Calculated properties

[PBE+D3(BJ)] HfSeTe (space group P3m1), freestanding sheet, 4 monolayers: cleavage energy Ecl = 0.48 J m⁻²
[MACE-MPA-0 (machine-learned potential)] TiMo3C2N2 (space group P3m1): atomic volume = 10.2 Å³ per atom
[PBE] TiO2(B) (space group C2/m), (110) surface, 10.7 Å film: electron affinity χ = 4.41 eV [measured: TiO2 (phase not stated): electron affinity 4.8 eV (single crystal, (110) face, derived from measured work function minus bulk Fermi level depth, UPS and conductivity)]
[r²SCAN+rVV10] Hf3Se5Te (space group R3): hole effective mass mh* harmonically averaged over directions = 0.249 m_0
[r²SCAN] rock-salt CsBr: theoretical smallest direct gap = 5.014 eV [measured: CsBr (Pm-3m): band gap 7.3 eV]
[r²SCAN] LiNiGa2 (space group Fm-3m), Cu substituting for Ni, 1 in 8: substitution energy = 0.73 eV
[MACE-MPA-0 (machine-learned potential)] Si6C3SnGe2 (space group Cm): bulk elastic modulus = 110 GPa
[PBEsol] GeO2, film, in (101) orientation,, ~7 Å thick, outermost O replaced by S: electron affinity χ = 5.21 eV
[PBEsol] L12 Pt3In, Ag_In center, 1 in every 8 substituted: substitution energy = 1.88 eV
[rSCAN] Hf4ZrN5 (space group Immm): electronic density of states near the Fermi level (within about 0.4 eV) = 0.288 states/eV per atom
[PBE] HfSn2GeO8 (space group Cmm2), neutral H_i center, 24-atom simulation cell: theoretical maximum bandgap in the neighbourhood of the Fermi energy = 1.704 eV, theoretical gap between the highest occupied and lowest unoccupied levels = 0.000 eV
[r²SCAN] LaRh2B2C (space group I4/mmm), (100) surface, 3.9 Å film: electronic density of states near the Fermi level (within about 0.2 eV) = 0.363 states/eV per atom
[PBEsol] HfZr2TiN4 (space group Pmm2), neutral V_N center (site 1 of 4), 32-atom simulation cell: electronic density of states near the Fermi level (within about 0.4 eV) = 0.368 states/eV per atom
[PBEsol] In2S3 (space group Cc), Mg_In center (4-fold site), 12.5% Mg doping: theoretical maximum bandgap in the neighbourhood of the Fermi energy = 0.656 eV, theoretical gap between the highest occupied and lowest unoccupied levels = 0.414 eV [measured: undoped In2S3 (beta, tetragonal, I41/amd): band gap 2.0 eV (single crystal, optical absorption)]
[MACE-MPA-0+D3(BJ) (machine-learned potential)] InSe(010) surface (space group Pnnm), 22.1 Å thick layer: surface energy γ = 0.64 J m⁻²
[PBEsol] BaSrTi2O6 (space group I4mm) (remark: doubtful: the cell and its end members may not have kept one structure): mixing energy relative to BaTiO3 and SrTiO3 in the P4mm structure = 8.502 meV/atom